Computed values

Q: What does DFT (r2SCAN) give for rock-salt scandium monoarsenide?
A: The volume is 20.5 Å³/atom.
Experiment gives it a volume of 20.39 Å³/atom (diffraction).

Q: What does DFT (r2SCAN) give for AgInLa$_{2}$ [No. 225]?
A: The volume is 29.8 Å³/atom.

Task: estimate the DFT (r2SCAN) result for Cs2CaH4 [I4/mmm].
Answer: volume 23.4 Å³/atom

Q: What does r2SCAN+rVV10 give for CdHg$_{2}$O$_{2}$ [No. 12]?
A: The volume is 16.5 Å³/atom.

Q: What does DFT (r2SCAN) give for RhSe [No. 194]?
A: The volume is 16.9 Å³/atom.
Experimentally, RhSe (P63/mmc) has a volume of 15.95 Å³/atom (diffraction).

Task: estimate the DFT (r2SCAN) result for In$_{5}$PmRh [No. 123].
Answer: volume 23.3 Å³/atom

Task: estimate the DFT-PBE result for AlK$_{2}$LiSb$_{2}$ [No. 72].
Answer: volume 30.6 Å³/atom

Task: estimate the DFT (r2SCAN) result for CsMnCrSe2 [I-4m2].
Answer: volume 26.5 Å³/atom

Q: What does DFT (r2SCAN) give for Na$_{2}$O$_{6}$TiU [No. 148]?
A: The volume is 12.3 Å³/atom.

Task: estimate the DFT (r2SCAN) result for CuHfPt [No. 129].
Answer: volume 16.6 Å³/atom

Q: What does r2SCAN+U give for Cs$_{3}$F$_{5}$Ni [No. 123]?
A: The volume is 20.4 Å³/atom.

Task: estimate the DFT (r2SCAN) result for Ge$_{4}$MnTe$_{5}$ [No. 8].
Answer: volume 27.0 Å³/atom

Q: What does DFT (r2SCAN) give for Ba$_{4}$Hg$_{5}$In$_{3}$ [No. 6]?
A: The volume is 31.9 Å³/atom.

Task: estimate the r2SCAN+U result for MgFeMo2O8 [P2/c].
Answer: volume 11.0 Å³/atom

Task: estimate the DFT (r2SCAN) result for BeAlBO4 [I2_12_12_1].
Answer: volume 7.9 Å³/atom

Q: What does r2SCAN+rVV10 give for ordered ThSe$_{1.5}$S$_{0.5}$ [No. 189]?
A: The volume is 24.4 Å³/atom.